Computed values

| compound | symmetry | case | theory | remark | result | expt. |
|---|---|---|---|---|---|---|
| Sb3InO4S2 | Amm2 | at 8 GPa | PBEsol | - | cell volume per atom 15 Å³/atom | - |
| B1 indium arsenide | - | - | PBE+D3 | - | formation energy from the elements -0.1 eV/atom | InAs (F-43m): formation enthalpy -57.8 kJ/mol |
| ZnTlGe | P63mc | - | PET-MAD-S 1.6 (machine-learned potential) | without LO-TO splitting | ω_max(Γ) 225 1/cm | - |
| Na4LiBr5 | I4/mmm | - | PBE | - | Hill-averaged shear modulus GH 11.78 GPa; aggregate Young's modulus Y (VRH) 29.58 GPa; C11 34.80 GPa; C12 14.09 GPa; C13 10.98 GPa | - |
| barium orthotitanate | I4/mmm | - | MACE-MPA-0 (machine-learned potential) | - | cell volume per atom 16 Å³/atom | Ba2TiO4 (P21/c): volume 17.65 Å³/atom (diffraction) |
| Ni3Cu3In2 | R-3m | - | PBE | - | cell volume per atom 14 Å³/atom | - |
| yttrium monotelluride | P-6m2 | +1.5% biaxial strain in the (0001) plane | MACE-MPA-0 (machine-learned potential) | without LO-TO splitting | ω_max(Γ) 136 1/cm | - |
| ZnCd3O4 | P-43m | -0.5% biaxial strain in the (001) plane | HSE06+D3(BJ)-ATM | - | theoretical bandgap energy 1.2 eV | unstrained ZnCd3O4 (alloy, Fm-3m): optical gap 2.8 eV |
| Hf2SiRuN4 | Pmmm | - | PET-OMat-S (machine-learned potential) | without LO-TO splitting | ω_max(Γ) 648 1/cm | - |
| RuNbN2 | I41/amd | on the lattice of TiNbN2 | PBEsol | - | density of electronic states g(E) within roughly 0.2 eV on either side of the Fermi level 0.617 states/eV per atom | - |
| Au4N3Cl3 | C2 | - | PET-OMat-S (machine-learned potential) | - | min. optical phonon freq. at Γ (imag. as negative) 61.33 1/cm | - |
| Nb2WGe6 | C222 | - | r²SCAN | doubtful: it includes the strain energy of another functional's geometry | formation energy from the elements -0.2 eV/atom | - |
| Cd2SSe | R3m | - | LDA | - | bulk elastic modulus 63 GPa | - |
| Mn2SeTe | - | 2D sheet | optB88-vdW | not the ground state; doubtful | formation energy from the elements 0.0 eV/atom | - |
| WPF | P-6m2 | - | PBE+D3(BJ) | - | formation energy from the elements -0.4 eV/atom | - |
| In6P4SbAs | C2 | +3.6% shear strain between [100] and [010] | PBE | - | mean NN distance 2.611 Å; minimum distance from P to its nearest neighbors 2.578 Å; first-shell P bond distance (max.) 2.629 Å | - |
| Nb2Si3C5 | R3m | at 6 GPa | PET-MAD-S 1.6 (machine-learned potential) | - | cell volume per atom 12 Å³/atom | - |
| Li2SeO | P-6m2 | - | SevenNet-0 (machine-learned potential) | doubtful: it relaxed to a cell whose proportions differ from the given one's by over 8%; without LO-TO splitting | ω_max(Γ) 889 1/cm | - |
| SrSnSe2Te | - | 2D sheet | optB86b-vdW | - | density of electronic states g(E) within roughly 0.2 eV on either side of the Fermi level 1.040 states/eV per atom | - |
| galena (lead sulfide) | - | - | PBE | - | cell length a 6.009 Å; D_calc 7.325 g/cm3; mean NN distance 3.004 Å; minimum distance from Pb to its nearest neighbors 3.004 Å; first-shell Pb bond distance (max.) 3.004 Å | a = 5.94 Å (300 K), density 7.5 g/cm³ (cubic) |
| BaSrHfTiO6 | F-43m | - | r²SCAN | without LO-TO splitting | ω_max(Γ) 822 1/cm | - |
| PbSiP2 | R3m | on the lattice of PbSiAs2 | r²SCAN+rVV10 | - | theoretical lowest direct bandgap 0.876 eV | - |
| ScTaCd2As2 | F222 | on the lattice of ScTaGa2As2 | PBE+SOC | - | theoretical bandgap energy 0.0 eV | - |
| NiCu3Al4 | Pmmm | - | PW91 | - | theoretical bandgap energy 0.0 eV | - |
| HfGe2Si3N8 | Pm | - | PBEsol | - | theoretical bandgap energy 2.6 eV | - |
| W2IrPt | Pmm2 | - | PBEsol | - | density of electronic states g(E) within roughly 0.2 eV on either side of the Fermi level 0.497 states/eV per atom; mean Fermi speed 5.125 10⁵ m/s | - |
| tantalum nitride | P63/mmc | -4.5% biaxial strain in the (0001) plane, other dimensions held | PBEsol | without LO-TO splitting | ω_max(Γ) 683 1/cm | - |
| IrPtCu | P3m1 | - | PBEsol | - | D_calc 18.29 g/cm3; mean NN distance 2.614 Å; cell length a 2.698 Å; lattice constant c 6.494 Å; avg. NN distance at the Ir site (12 neighbors) 2.692 Å | - |
| CeCuSn | P63mc | on the lattice of CeAgSn | PBE+D3 | - | density of electronic states g(E) within roughly 0.2 eV on either side of the Fermi level 2.459 states/eV per atom; DOS spin polarization near EF 91.23 %; highest spin moment of any atom 0.763 Bohr magnetons | - |
| CoPd3Ge2Si2 | Pm | at 6 GPa | rSCAN | - | density of electronic states g(E) within roughly 0.2 eV on either side of the Fermi level 0.270 states/eV per atom | - |
| LaB2C2 | P4/mbm | +1% biaxial strain in the (001) plane | PBE | - | density of electronic states g(E) within roughly 0.2 eV on either side of the Fermi level 0.204 states/eV per atom; energy relative to the unstrained structure 3.955 meV/atom; average in-plane stress (tensile positive) 5.473 GPa | - |
| NaCl-type iron mononitride | - | - | r²SCAN | not the ground state; doubtful | highest spin moment of any atom 3.076 Bohr magnetons | - |